Simulation summary

[PET-OMat-S (machine-learned potential)] trigonal Zn2STe [P3m1, #156]: mean atomic volume = 24.8 A^3/atom
[RPBE] Mg2ZnO3 [P-3m1]: mean atomic volume = 10.1 A^3/atom
[SevenNet-l3i5 (machine-learned potential)] AuGa3 [Pm-3n], at 5 GPa: mean atomic volume = 17.6 A^3/atom
[PET-MAD-S 1.6 (machine-learned potential)] monoclinic InGaAl2As3Sb [P21, #4], at 1.5 GPa: mean atomic volume = 25.1 A^3/atom
[LDA] hexagonal AlSn [P-6m2, #187], under uniaxial strain of -1.5% in the [0001] direction: mean atomic volume = 23.6 A^3/atom
[PET-OMat-S (machine-learned potential)] Pt6GeSi2 [P-62m], -2% uniaxial strain along [11-20]: mean atomic volume = 15.3 A^3/atom
[PBE+U] monoclinic Tl4CoO3 [C2/c, #15]: mean atomic volume = 24.3 A^3/atom
[GFN1-xTB (tight binding)] Ga2AlP2As [P3m1], -1% uniaxial strain along [1-100]: mean atomic volume = 22.2 A^3/atom
[rSCAN] rock-salt RbI [Fm-3m], at 1.5 GPa: mean atomic volume = 45.6 A^3/atom; vs experiment: RbI (Fm-3m) at ambient pressure: volume = 49.47 Å³/atom (diffraction)
[PBE] rhombohedral CdVN2 [R-3m, #166]: mean atomic volume = 11.2 A^3/atom
[GFN1-xTB (tight binding)] orthorhombic Ga3AlP4 [Amm2, #38], -1% biaxial strain parallel to (001): mean atomic volume = 22.0 A^3/atom
[PBEsol] tetragonal titanium(IV) sulfide [I-42d, #122], at 1.5 GPa: mean atomic volume = 22.4 A^3/atom; vs experiment: TiS2 (C2/m) at ambient pressure: volume = 39.12 Å³/atom (diffraction)
[PET-OMat-S (machine-learned potential)] CoCu3 [Fm-3m]: mean atomic volume = 11.6 A^3/atom
[PBEsol] InSc2AlN4 [P-4m2], -0.75% biaxial strain in the (001) plane: mean atomic volume = 13.5 A^3/atom
[PBE] B2 NiAl [Pm-3m], +0.8% biaxial strain in the (110) plane: mean atomic volume = 12.2 A^3/atom; vs experiment: unstrained NiAl (Pm-3m): volume = 11.96 Å³/atom (diffraction)
[PBE] MnZn3 [P4/mmm], +1.6% biaxial strain in the (001) plane: mean atomic volume = 14.0 A^3/atom; vs experiment: unstrained MnZn3 (Pm-3m): volume = 14.38 Å³/atom (diffraction)
[optB88-vdW] rock-salt cadmium sulphide [Fm-3m, #225]: mean atomic volume = 20.7 A^3/atom; vs experiment: CdS (F-43m): volume = 24.81 Å³/atom (diffraction)
[MACE-MPA-0 (machine-learned potential)] β-manganese dioxide [P42/mnm, #136], under uniaxial strain of -1% in the [001] direction: mean atomic volume = 9.7 A^3/atom; vs experiment: unstrained MnO2 (P42/mnm): volume = 9.25 Å³/atom (diffraction)
[PBE] ZrTiN2O [Cc], -3% biaxial strain in the (001) plane: mean atomic volume = 11.4 A^3/atom
[MACE-MPA-0 (machine-learned potential)] monoclinic Cd3HgTe4 [Cm, #8], -1% biaxial strain parallel to (100): mean atomic volume = 36.4 A^3/atom
[PBEsol] rhombohedral Sc3InN4 [R-3m, #166], at 5 GPa: mean atomic volume = 11.3 A^3/atom
[MACE-MPA-0 (machine-learned potential)] trigonal MgCaZnO3 [P3m1, #156]: mean atomic volume = 14.1 A^3/atom
[MACE-MPA-0 (machine-learned potential)] triclinic KHg [P-1, #2], +3% biaxial strain parallel to (001): mean atomic volume = 41.4 A^3/atom; vs experiment: unstrained KHg (P-1): volume = 36.73 Å³/atom (diffraction)
[PET-OMAD-S (machine-learned potential)] rhombohedral NaLiTa2O6 [R3, #146], under uniaxial strain of -3% in the [11-20] direction: mean atomic volume = 11.1 A^3/atom
[PBE] Cd3STe2 [I4/mmm]: mean atomic volume = 26.4 A^3/atom
[LDA] Ga4TeSe3 [P3m1], +1.5% uniaxial strain along [11-20]: mean atomic volume = 25.4 A^3/atom
[PBE] rhombohedral GaAlPSb [R3m, #160], +1.5% biaxial strain parallel to (10-10): mean atomic volume = 26.1 A^3/atom
[PBE] trigonal MgHgZn2S4 [P3m1, #156], ordered P3m1 structure with 30% unlike-atom pairs: mean atomic volume = 22.5 A^3/atom
[r2SCAN] rhombohedral B13N2 [R-3m, #166]: mean atomic volume = 7.2 A^3/atom; vs experiment: volume = 7.00 Å³/atom (297 K, diffraction)
[SevenNet-l3i5 (machine-learned potential)] Mg2ScTaO6 [P4/mmm]: mean atomic volume = 12.8 A^3/atom
[PBE] beta-zirconium [Im-3m, #229]: mean atomic volume = 22.9 A^3/atom; vs experiment: volume = 23.72 Å³/atom (diffraction)
[MACE-MPA-0 (machine-learned potential)] rhombohedral Ba3Ag2 [R-3, #148], under uniaxial strain of +2% in the [11-20] direction: mean atomic volume = 42.0 A^3/atom